Calculated properties

Within HSE06, Fe6GeMn [P-6m2] (+2.4% [11-20] uniaxial strain) (remark: doubtful: the cells may differ in a second way, such as a distortion that only some of them made, so their differences needn't come from the stated change) is found to have an average DOS within approximately ±0.2 eV of the Fermi level of 0.305 states/eV per atom.

ZnTa2O6 (zinc tantalate) [C2] (under biaxial strain of -2.4% in the (001) plane) was studied in r²SCAN, where its m_e* equals 1.00 m₀.

Within r²SCAN, Ag2STe2 [C2/m] (-1.5% [010] uniaxial strain) is found to have a volume of 27.2 Å³ per atom.

Within r²SCAN, Ti6IrGa2 [P-62m] is found to have an average DOS within approximately ±0.2 eV of the Fermi level of 1.050 states/eV per atom.

SnZrO3 [Amm2] (+1% biaxial strain in the (010) plane, other dimensions held) was studied in r²SCAN, where its m_e* equals 0.39 m₀.

Within HSE03, NbSeTa [P4mm] (P4mm chemical order, 54% hetero-pairs) is found to have a calculated band gap of 0.00 eV.

HfZr2TaSe8 [P2/m] (+0.8% uniaxial strain along [100]) was studied in r²SCAN+D3(BJ), where its longest center-to-vertex distance in the Se coordination polyhedron equals 2.708 Å and its mean strain normal to the load axis equals -0.154 %.

Within rVV10, C8H12N4 [P-1] (+1.2% uniaxial strain along [001]) is found to have a strain energy of 0.064 meV/atom and a σ (uniaxial, tension positive) of 0.184 GPa.

FeIr2Al4 [I4/mmm] (on the lattice of FeCo2Al4) was studied in r²SCAN, where its Debye temperature (elastic) equals 542.5 K.

F8Na2U [I4/mmm] was studied in MGGAC, where its hole effective mass (harmonic mean over directions) equals 4.527 m₀.

Within PET-MAD-S 1.6 (machine-learned potential), AuCCa2 [Cmcm] is found to have a G_H of 21.24 GPa, a Young's modulus (Voigt–Reuss–Hill average) of 56.55 GPa, a ν_VRH of 0.332, a speed of sound (longitudinal, polycrystalline) of 3.828 km/s, an aggregate shear-wave velocity V_S of 1.922 km/s and a Debye temperature (elastic) of 233.0 K.

Within WC, ReV [P21/m] ([010], [100] shear strain component = +3%) is found to have an average DOS within approximately ±0.2 eV of the Fermi level of 0.606 states/eV per atom and a Fermi velocity averaged over the Fermi surface of 5.198 10⁵ m/s.

Within PBEsol, Ru5Pt4Mn [P4/mmm] (remark: not the ground state; doubtful) is found to have a formation energy per atom of 0.05 eV atom⁻¹.

GaAl3P2As2 [Amm2] (-1.6% biaxial strain in the (010) plane) was studied in LDA, where its calculated smallest direct gap equals 1.199 eV.

PtAg7 [Fm-3m] was studied in MACE-MPA-0 (machine-learned potential), where its G_H equals 32.49 GPa, its Young's modulus (Voigt–Reuss–Hill average) equals 87.84 GPa, its elastic stiffness constant C11 equals 123.1 GPa, its elastic stiffness constant C12 equals 86.80 GPa, its elastic stiffness constant C44 equals 47.92 GPa and its ν_VRH equals 0.352.

Within HSE12s, AlScSnZn [Pmmm] is found to have a calculated band gap of 0.00 eV.

Within PBEsol+D3(BJ), C32H30O8S2 [P-1] (under an applied pressure of 1.5 GPa) is found to have a hole effective mass (harmonic mean over directions) of 5.403 m₀.

Within LDA, CS2 (carbon disulfide) [P42/mnm] (under biaxial strain of +1.5% in the (001) plane) (remark: without LO-TO splitting) is found to have a highest-frequency Γ mode without LO–TO splitting of 1533 cm-1. In the lab, unstrained CS2 (Cmce) shows a highest zone-centre phonon of 1530 cm⁻¹ (ATR infrared).

C10H6As4O4 [Fmmm] (+2.4% biaxial strain in the (001) plane) was studied in r²SCAN+D3(BJ), where its longest center-to-vertex distance in the H coordination polyhedron equals 1.076 Å.

La2Hf2O7 (lanthanum hafnate) [P21] (with the lattice vectors of La2Ti2O7) was studied in PBEsol, where its calculated smallest direct gap equals 4.031 eV.

Within HSE06, InLu2Pt2 [P4/mbm] is found to have a calculated band gap of 0.00 eV.

Al6Fe5Mn [P4/mmm] ([110], [001] shear strain component = +3.38%) was studied in PET-OMat-S (machine-learned potential), where its strain energy equals 5.636 meV/atom and its τ_shear equals 4.426 GPa.

Within PBEsol, Si2Ta3Zr [Fmm2] is found to have an average DOS within approximately ±0.2 eV of the Fermi level of 0.592 states/eV per atom.

Bi3NiRh4Sr2 [P-4m2] (with the lattice vectors of Sr2Rh4NiSb3) was studied in r²SCAN, where its average DOS within approximately ±0.2 eV of the Fermi level equals 0.620 states/eV per atom, its spin polarization near E_F equals -12.44 % and its largest atomic spin magnetic moment equals 0.743 Bohr magnetons.